Computed values

[GGA-PBE] pyrite-type ruthenium diselenide: bulk modulus K = 140 GPa
[r²SCAN] VCrBe4 (P-3m1): ΔEf = -0.24 eV per atom
[r²SCAN] delafossite CuRhO2 (R-3m): V/N = 11.7 A^3/atom; vs expt.: volume 11.71 Å³/atom (diffraction)
[r²SCAN] TaNiB (Cmcm): modulus of elasticity in shear = 165 GPa, elastic modulus = 411 GPa
[r²SCAN+rVV10] KAgFe2Te4 (P2): mass per unit volume = 4.87 g/cm3, ΔE vs. competing phases = 41 meV per atom, E_coh = 3.31 eV per atom
[r²SCAN] Mn5As2Se2 (Pccm): net spin moment = 0.00 μB per atom
[HSEsol] Cs2AgIBr2 (Pnma): ΔEf = -1.40 eV per atom
[r²SCAN] BaCu6O8 (Fm-3m): V/N = 14.0 A^3/atom
[r²SCAN] SrCdSn (P-62m): net spin moment = 0.00 μB per atom
[r²SCAN+U] K2MoBr6 (I4/m): largest atom-resolved magnetic moment = 1.64 μ_B, magnetisation μ0M = 0.00 T, energy gain of the FM state over the most stable alternative spin configuration = -2 meV per magnetic atom
[GGA-PBE] Pd2VGa (I4/mmm): theoretical energy gap = 0.00 eV
[r²SCAN] CaOs2O6 (P-31m): net spin moment = 0.00 μB per atom
[r²SCAN] Mg2C3 (Pnnm): modulus of elasticity in shear = 49.4 GPa, elastic modulus = 127 GPa
[r²SCAN] BaAu2O4 (Fmmm): mass per unit volume = 8.04 g/cm3, ΔE vs. competing phases = 98 meV per atom, E_coh = 4.01 eV per atom
[r²SCAN+D4] PH4Cl (P4/nmm): mass per unit volume = 1.70 g/cm3, ΔE vs. competing phases = -86 meV per atom
[r²SCAN] BeAlON (P-3m1): mass per unit volume = 3.55 g/cm3, ΔE vs. competing phases = 140 meV per atom, E_coh = 5.92 eV per atom
[r²SCAN+U] Li3Ni2O2F3 (I4/mmm): theoretical min. direct gap = 3.63 eV
[r²SCAN] CsMnN (P4/nmm): mass per unit volume = 4.30 g/cm3, ΔE vs. competing phases = 77 meV per atom, E_coh = 3.21 eV per atom, DOS at EF = 0.69 per eV per atom
[rev-vdW-DF2] orthorhombic lead(II) oxide: theoretical energy gap = 2.03 eV; vs expt.: band gap 2.7 eV (orthorhombic, indirect)
[GGA-PBE] Np3Pd2As2Te (R-3m): ΔEf = -0.63 eV per atom
[r²SCAN+rVV10] Mn2Sc7S10 (C2/m): largest atom-resolved magnetic moment = 4.17 μ_B, magnetisation μ0M = 0.00 T, unsigned degree of spin polarisation at EF = 0.0 %, energy gain of the FM state over the most stable alternative spin configuration = -7 meV per magnetic atom
[r²SCAN] CsIr2P2 (I4/mmm): ΔEf = -0.77 eV per atom
[r²SCAN+rVV10] Hg3MnTe2Cl4 (C2/m): ΔEf = -0.86 eV per atom
[r²SCAN] Y2Mn3Fe (R-3m): largest atom-resolved magnetic moment = 3.83 μ_B, magnetisation μ0M = 0.00 T, unsigned degree of spin polarisation at EF = 0.0 %, energy gain of the FM state over the most stable alternative spin configuration = -125 meV per magnetic atom